DFT results

Compound; Symmetry; Case; experiment; Theory; Remark; Result
orthorhombic Rb2MnGe2O6; C2221; -; -; PBE+U; -; "lattice constant a 6.771 Å; lattice constant b 10.29 Å; lattice constant c 11.21 Å"
tetragonal PbRu2SnO6; P4/mmm; at 2 gigapascals; -; LDA; -; volume 11.6 Å³ per atom
scheelite SrWO4; I41/a; -1.5% biaxial strain in the (001) plane; -; WC; -; mean electron mass 2.82 electron masses
orthorhombic AlB5N4P2; Amm2; -; -; HSE06@PBE; -; calculated band gap 1.25 eV
monoclinic Mg4SSeTe2; Cm; -; -; PBEsol; -; energy of formation -1.03 eV per atom
monoclinic NiAl2; P21/m; +1.12% shear deformation between [100] and [010]; -; PBE; -; "mean distance to the nearest neighbour 2.498 Å; shortest distance from Ni to its first shell of neighbours 2.488 Å; longest distance from Ni to its first shell of neighbours 2.943 Å"
cubic K2WAgBr6; Fm-3m; -; -; PET-OMat-S (machine-learned potential); -; volume 32.3 Å³ per atom
c-TiS2; -; at 8 gigapascals; -; PET-OMAD-S (machine-learned potential); without LO-TO splitting; top optical phonon 403 cm⁻¹
hexagonal CuO; P63mc; -; CuO (C2/c): volume 10.13 Å³/atom (diffraction); LDA; -; volume 10.6 Å³ per atom
rhombohedral ZrWTi2C4; R-3m; (0001) in-plane biaxial strain of -3%; -; r2SCAN; -; calculated band gap 0.00 eV
rhombohedral ordered Sc0.6In0.4N; R-3m; -; -; PET-OMAD-S+D3(BJ) (machine-learned potential); -; bulk modulus 199 GPa
orthorhombic WSnS4; Pmma; [010] axis strained uniaxially by -0.5%; -; PBE+D3(BJ); -; "lattice constant a 11.16 Å; lattice constant b 3.335 Å; lattice constant c 6.430 Å; density 5.978 g/cm³; mean distance to the nearest neighbour 2.441 Å; shortest distance from S to its first shell of neighbours 2.364 Å"